Simulation summary

According to RPBE, MoHfO5 (Pm, no. 6) has a volume of 14.2 Å³/atom.

According to LDA, a neutral aluminum-on-platinum antisite in AlInPt (F-43m, no. 216) (24-atom simulation cell) has a DOS within ~0.4 eV of EF of 0.367 states/eV per atom.

According to r2SCAN+rVV10, PdTeSe (P2_13, no. 198) (remark: doubtful: it includes the strain energy of another functional's geometry) has a formation energy per atom of -0.31 eV atom⁻¹.

According to r2SCAN, mercury at the aluminum position (next to 6 Al and 6 Nb) in Al2Nb3Ti3C4 (P3m1, no. 156) (with 25% mercury) has a DOS within ~0.4 eV of EF of 0.355 states/eV per atom.

According to PET-OMat-S (machine-learned potential), a neutral indium vacancy (site 2 of 5) in AlIn5N6 (P3m1, no. 156) (36-atom supercell, referenced to the pure elements) has a formation enthalpy of 5.91 eV.

At the rSCAN level, Ti3ScN4 (Pm-3m, no. 221) (remark: doubtful: it includes the strain energy of another functional's geometry) shows a formation energy per atom of -2.01 eV atom⁻¹.

According to PET-OMAD-S (machine-learned potential), TiZrC2 (Pmmn, no. 59) has a lowest zone-center optical phonon frequency (negative if imaginary) of 196.0 cm-1.

At the r2SCAN level, a neutral As-on-P antisite in InGaPAs (Pmm2) (32-atom cell) shows a computed widest band gap in the vicinity of the Fermi level of 0.714 eV and a computed energy separation between the highest filled and lowest empty states of 0.714 eV.

According to r2SCAN, a sheet of Pt4SSe7 (Pm) (1 layer) (remark: doubtful: it includes the strain energy of another functional's geometry) has a formation energy per atom of -0.44 eV atom⁻¹.

At the PBEsol level, the (010) facet of NbTaO5 (P2_1/m, no. 11) (3.8 Å thick film) shows a computed band gap of 2.73 eV.

According to AM05, the (010) surface of Cu2NiSn (P21/m) (6.4 Å film) has a work function Φ of 4.53 eV.

According to PBE, the (110) facet of cubic CdTe (F-43m, no. 216) (13.9 Å thick film) has a conduction band minimum below the vacuum level of 3.86 eV. Experimentally, CdTe (F-43m) has an electron affinity of 4.28 eV.